B1WC run on MgZn2O3 (I4/mmm) finished: computed direct band gap = 4.158 eV; vs experiment: MgZn2O3 (alloy, P63mc): band gap 3.99 eV (film, optical transmission)
PBEsol run on ordered CoNiAs0.75P0.25 (I4mm) finished: formation energy from the elements = -0.36 eV per atom
r2SCAN run on Mg2PtPd (P4/mmm) finished: atomic volume = 15.5 Å3/atom
PBEsol run on LaAgOSe (P4/nmm), +2% [001] uniaxial strain (remark: doubtful) finished: static εr = 22.5
AM05 run on Ba3La (Fm-3m) finished: atomic volume = 51.4 Å3/atom
TM run on SrPdAs (P63/mmc) finished: atomic volume = 23.2 Å3/atom
PBEsol run on ScMg3AlO6 (R3m) finished: orientationally averaged effective hole mass (harmonic average) = 1.244 m₀, G_VRH = 61.73 GPa, Young's modulus E in the Hill approximation = 162.9 GPa, C11 = 241.4 GPa, C12 = 119.1 GPa
HSEsol run on CaAgZnSi2 (I-4m2), (001)-plane biaxial strain: +3% finished: computed energy gap = 0.00 eV
LDA run on TiIrRhPb (I-4m2) finished: formation energy from the elements = -0.36 eV per atom
rVV10 run on Ta2MoIr (Fm-3m), lattice parameters set to Ta2NbIr values finished: density of electronic states g(E) within roughly 0.2 eV on either side of the Fermi level = 0.800 states/eV per atom, average electron speed at the Fermi level = 3.919 10⁵ m/s
PBEsol run on GaAl2Sb3 (Immm) finished: atomic volume = 22.5 Å3/atom
r2SCAN run on Zr2AgAl (P4/mmm) finished: a = 3.065 Å, unit-cell parameter c = 8.248 Å, mass density = 6.802 g/cm³, average distance from each atom to its closest neighbor = 2.976 Å, minimum first-shell coordination distance d_min of Ag = 3.021 Å, longest Ag bond length in the first coordination shell = 3.065 Å